Calculated properties

- titania-II: PET-OMat-S (machine-learned potential) bulk modulus B 200 GPa [measured: bulk modulus 258 GPa (powder)]